Computed values

Formula; Symmetry; Case; Theory; Result; experimental value
O₂SbTi; #164; -; r2SCAN+U+rVV10; volume 17 A^3/atom; -
Cr5Ge; P4/mmm; -; r2SCAN; E_form 0.1 eV/atom; -
PbPd₉; #123; -; r2SCAN; volume 16 A^3/atom; -
Cu₃Mg₃MnO₈; #12; -; r2SCAN+rVV10; "shear modulus μ 78 GPa; Young modulus 199 GPa"; -
B₂Mo₇; #127; -; the learned potential PET-MAD, at its own relaxed structure and not DFT's; "V0 (MLIP-relaxed structure) 13.63 A^3/atom; MLFF-predicted E_form after MLFF relaxation 0.019 eV/atom; energy relative to competing phases from a machine-learning potential at its own optimized geometries 255 meV/atom"; -
H₂MgNi; #123; -; r2SCAN; net spin moment 0.0 μB/atom; -
Ni₅Tc₃Ti₈ (110); #221; -; r2SCAN; surface energy γ 2.2 J m⁻²; -
CsFeO₂; #64; -; HSE06; "maximum local magnetic moment 3.68 Bohr magnetons; saturation magnetisation μ_0M_s 0.00 T; energy of the lowest non-ferromagnetic order relative to the ferromagnetic state -239 meV per magnetic atom"; CsFeO2 (Pbca): ordered moment = 3.9 μB (for Fe, neutron powder diffraction)
GeIr₂Pd; #127; -; r2SCAN; net spin moment 0.0 μB/atom; -
CrLiSe₄V; #74; -; r2SCAN+rVV10; "mass density 4.94 g/cm^3; signed distance to the hull of all other phases (positive above) 64 meV/atom; cohesive energy Ec 3.96 eV/atom; N(EF) 0.39 per eV per atom"; -
Ni₂Ti₃V; #227; double counting: fixed, bands: pbesol, kelvin: 600; PBEsol+DMFT at 600 K with a fixed double counting, paramagnetic; "band gap of the paramagnetic state from DMFT 0.0 eV; DMFT mass enhancement 1.32; linear specific-heat coefficient γ (DMFT, per f.u.) 24.9 mJ/(mol K²); largest long-time local moment (z component, paramagnetic DMFT) 0.39 Bohr magnetons; largest DMFT instantaneous local moment m_inst along the spin quantisation axis 1.96 Bohr magnetons"; -
AsMn₈Se₇; #187; -; PBEsol; E_form -0.3 eV/atom; -
Al₃F₇O; #146; -; r2SCAN; E_form -3.6 eV/atom; -
BBe₃LiO₅; #4; -; r2SCAN; E_form -2.8 eV/atom; -
MgMnO₂; #122; -; r2SCAN+U; "maximum local magnetic moment 4.00 Bohr magnetons; saturation magnetisation μ_0M_s 0.00 T; energy of the lowest non-ferromagnetic order relative to the ferromagnetic state -118 meV per magnetic atom"; -
Br₆GeHgMo; #2; -; r2SCAN+rVV10; calculated energy band gap 1.6 eV; -